Calculated properties

Task: estimate the GGA-PBE result for O3-KCrS₂.
Answer: net magnetic moment 0.8 μB per atom

Q: What does GGA-PBE give for trigonal TiCrC (P3m1) (at the lattice parameters of TiWC)?
A: The net magnetic moment is 0.3 μB per atom.

Task: estimate the r2SCAN+rVV10 result for monoclinic VPt₂Se₆ (C2/m) (-4.5% (001) biaxial strain).
Answer: net magnetic moment 0.2 μB per atom

Task: estimate the r²SCAN result for rhombohedral La₂ScFeO₆ (R-3) (under 10 GPa) (remark: doubtful: the run may have ended in a false, metastable or unconverged electronic or spin state).
Answer: net magnetic moment 0.1 μB per atom

Q: What does HSEsol give for tetragonal BaFe₂ZrO₆ (P4/mmm)?
A: The net magnetic moment is 1.0 μB per atom.

Task: estimate the GGA-PBEsol result for MnFePtCo (Pmmm) (+1% biaxial strain in the (100) plane, other dimensions held).
Answer: net magnetic moment 0.0 μB per atom

Q: What does r²SCAN give for cubic perovskite BaRuO3 (Pm-3m) (at 4 GPa) (remark: doubtful)?
A: The net magnetic moment is 0.4 μB per atom.
Experimentally, BaRuO3 (3C cubic perovskite, Pm-3m) at ambient pressure has a saturation moment per atom of 0.16 μB.

Q: What does GGA-PBE give for orthorhombic Cr₂WMoN₄ (Pmm2) (+0.75% (001) biaxial strain)?
A: The net magnetic moment is 0.3 μB per atom.

Task: estimate the PBE+U result for orthorhombic CdMnVO₄ (Cmcm).
Answer: net magnetic moment 0.6 μB per atom

Task: estimate the GGA-PBE result for cubic Co₃Fe (Pm-3m).
Answer: net magnetic moment 1.9 μB per atom

Task: estimate the rVV10 result for VCl3 (R-3) (+1% biaxial strain in the (0001) plane) (remark: not the ground state).
Answer: net magnetic moment 0.0 μB per atom

Task: estimate the PBE+D3(BJ) result for tetragonal Fe₂PBr (P4mm) ((100)-layered antiferromagnetic order).
Answer: net magnetic moment 0.2 μB per atom

Task: estimate the GGA-PBE result for cubic MgCrO₃ (Pm-3m).
Answer: net magnetic moment 0.4 μB per atom

Task: estimate the r²SCAN result for hexagonal Mn₂CoAuGe₂ (P-6m2) (remark: not the ground state).
Answer: net magnetic moment 1.4 μB per atom

Q: What does LDA give for monoclinic MnFe₂Co (P2/m) (+2% (001) biaxial strain)?
A: The net magnetic moment is 2.0 μB per atom.

Task: estimate the GGA-PBE result for hexagonal VRh₃Co₃As₄ (P-6m2).
Answer: net magnetic moment 0.4 μB per atom